According to DFT-r2SCAN, ZrCu2 [Cmcm] has a zz component of the Zr electric-field-gradient tensor in its principal axis system of 4.19 ×10²¹ V/m², an asymmetry parameter of the electric field gradient at Zr of 0.02, a Zr quadrupolar coupling constant C_Q (absolute value) of 17.8 MHz, a highest-frequency Zr NQR line of 5.35 MHz, a zz component of the Cu electric-field-gradient tensor in its principal axis system of 3.72 ×10²¹ V/m² and an asymmetry parameter of the electric field gradient at Cu of 0.07.

According to DFT-r2SCAN, Zr2VAg [P4/mmm] has a wavelength of the dip in R(λ) of 500 nm and a reflectance at the dip of 49 %.

At the DFT-HSE06 level, BiSc2IrO8 [Cmmm] shows a calculated minimum direct band gap of 2.14 eV.

At the DFT-r2SCAN level, Y10OsAl3 [P63/mmc] shows a NN Y–Os separation of 2.78 Å and a NN Y–Al separation of 3.05 Å.

According to r2SCAN+rVV10, Rb2TiCl5F [I4mm] has a ΔE(VB1–VB2) of 0.00 eV.

At the DFT-r2SCAN level, Y2AlSi3 [Fmmm] shows a spectral width of the indefinite-permittivity range of 0.00 eV and an average interband ε₂ between 800 and 2500 nm of 38.

According to DFT-r2SCAN, Rh3Se4 [P-1] has a G of 43.7 GPa, an elastic modulus of 116 GPa, a Poisson's ratio (μ) of 0.32, a calculated density of 8.00 g/cm3, a bulk modulus of 105 GPa and an A^U of 1.1.

According to r2SCAN+U, V7O13 [P1] has a hole effective mass at 14° from [1−10] of 2.6 mₑ and an effective mass of holes in the [110] direction of 4.6 mₑ.

At the r2SCAN+rVV10 level, TaSeS [P-3m1] shows a product of resistivity and electron mean free path along the least favourable axis of 210 ×10⁻¹⁶ Ω m² and a spin polarization P of the electric current of 12 %.

According to DFT-r2SCAN, Ca2Pd6InB [C2/m] has a spectral width of the indefinite-permittivity range of 0.00 eV and an average interband ε₂ between 800 and 2500 nm of 26.

According to DFT-r2SCAN, LaTiGe3 [P63/mmc] has an unscreened Drude plasma energy of 2.81 eV, a lowest plasmon energy of 15.57 eV, a solar absorptance at zero transmittance of 47 %, a VLT (10 nm film) of 19 %, a spectral width of the indefinite-permittivity range of 0.00 eV and an average interband ε₂ between 800 and 2500 nm of 30.

At the r2SCAN+rVV10 level, BaSbI [Cmcm] shows an unscreened Drude plasma energy of 4.35 eV, a lowest bare plasma energy over all polarisations of 0.03 eV, a lowest plasmon energy of 2.33 eV, an interband threshold energy E_ib of 0.44 eV, a spectral width of the transmission window above the plasmon of 0.00 eV and a solar absorptance at zero transmittance of 49 %.

According to DFT-r2SCAN, Ca2MgRuO6 [C2/m] has a free-carrier plasma frequency of 1.51 eV, a root mean square (RMS) electron velocity on the Fermi surface of 1.50 ×10⁵ m/s, a ρ·λ of 34.8 ×10⁻¹⁶ Ω m², an ω_p,min of 1.43 eV, a maximum plasma frequency of 1.57 eV and a ρ × λ (best axis) of 32.9 ×10⁻¹⁶ Ω m².

According to r2SCAN+U, KMnPuCl6 [P-31c] has a mean Bader atomic volume of potassium of 22.5 Å^3, a mean Bader atomic volume of manganese of 11.4 Å^3, a mean Bader atomic volume of plutonium of 20.7 Å^3 and a mean Bader atomic volume of chlorine of 35.2 Å^3.

According to DFT-r2SCAN, Pd6Te [R-3m] has a mean Bader atomic volume of palladium of 15.5 Å^3 and a mean Bader atomic volume of tellurium of 18.0 Å^3.

At the DFT-r2SCAN level, chromium(III) nitride (CrN) [P63/mmc] shows a G of 182 GPa, an elastic modulus of 441 GPa, a Poisson's ratio (μ) of 0.21, a calculated density of 6.24 g/cm3, a bulk modulus of 251 GPa and an A^U of 0.23. Experimentally, CrN (B1-NaCl, Fm-3m) has a Young's modulus of 400 GPa. Experimentally, CrN (Fm-3m) has a Poisson's ratio of 0.22 (film). Experimentally, CrN (Pnma) has a bulk modulus of 243 GPa (zero-pressure modulus from compression). Experimentally, CrN (fcc, Fm-3m) has a density of 6.12 g/cm³.

According to DFT-r2SCAN, SO2ClF [Pca21] has a r2SCAN gap without SOC of 5.51 eV.

According to r2SCAN+rVV10, chloryl fluoride (ClO2F) [Cc] has a ΔE(VB1–VB2) of 0.40 eV.

According to r2SCAN+U, Li4CrPaO6 [C2] has an elastic stiffness C46 of -27.3 GPa.

At the DFT-HSE06 level, Li2NiMn2TiO8 [C2/m] shows a calculated minimum direct band gap of 2.61 eV.

At the DFT-HSE06 level, ZnMnP2O7 [P21/c] shows a calculated energy band gap of 4.94 eV.

According to r2SCAN+rVV10, Ga3ZrI7 [Cm] has a ΔE_f of -0.60 eV/atom.

At the DFT-r2SCAN level, Nb8Mo [I4/mmm] shows a mean Bader atomic volume of niobium of 17.5 Å^3 and a mean Bader atomic volume of molybdenum of 19.2 Å^3.

At the DFT-r2SCAN level, Ag2AlSn [P4/mmm] shows a zz component of the Ag electric-field-gradient tensor in its principal axis system of 2.68 ×10²¹ V/m², an asymmetry parameter of the electric field gradient at Ag of 0.00, a zz component of the Al electric-field-gradient tensor in its principal axis system of -0.78 ×10²¹ V/m², an asymmetry parameter of the electric field gradient at Al of 0.00, an Al quadrupolar coupling constant C_Q (absolute value) of 2.77 MHz and a highest-frequency Al NQR line of 0.831 MHz.

At the DFT-r2SCAN level, Ba2In3Ge [Cm] shows a G of 19.8 GPa, an elastic modulus of 49.8 GPa, a Poisson's ratio (μ) of 0.26, a calculated density of 6.04 g/cm3, a bulk modulus of 33.9 GPa and an A^U of 0.88.

According to DFT-r2SCAN, ZrRh5In4 [P4/mmm] has a DOS at the Fermi level of 0.48 per eV per atom.

According to r2SCAN+rVV10, Cs2MoOS3 [Pnma] has a ΔE_f of -1.47 eV/atom.

At the r2SCAN+rVV10 level, Sr2InAlTe5 [Cmc21] shows a 5s-projected electron count per In site in the occupied bands of 1.1, a centroid of the occupied In 5s PDOS (E_VBM = 0) of -5.59 eV, a 5p-projected electron count per In site in the occupied bands of 1.7, a 3p-projected electron count per Al site in the occupied bands of 1.8, a 5s-projected electron count per Te site in the occupied bands of 1.8 and a centroid of the occupied Te 5s PDOS (E_VBM = 0) of -10.44 eV.

According to r2SCAN+rVV10, LaY4Te5 [Immm] has a 5p-projected electron count per Te site in the occupied bands of 4.5 and a barycentre of the filled part of the Te 5p band referenced to the Fermi energy of -4.55 eV.

At the r2SCAN+rVV10 shifted to the HSE06 gap level, C10H18O5 [C2] shows a principal refractive index at 589 nm (axis close to the bc-plane normal) of 1.56, a principal index of refraction at λ = 589 nm with vibration direction 3° from c of 1.58 and a refractive index along the b axis at 589 nm of 1.60.

According to DFT-r2SCAN, Y6C3Te2 [C2/m] has a cell volume per atom of 23.5 Å3/atom.

At the r2SCAN+U level, SrCuZn2F8 [Cmmm] shows a zz component of the Sr electric-field-gradient tensor in its principal axis system of -7.40 ×10²¹ V/m², an asymmetry parameter of the electric field gradient at Sr of 0.90, a Sr quadrupolar coupling constant C_Q (absolute value) of 54.6 MHz, a highest-frequency Sr NQR line of 8.48 MHz, a zz component of the Cu electric-field-gradient tensor in its principal axis system of -27.7 ×10²¹ V/m² and an asymmetry parameter of the electric field gradient at Cu of 0.07.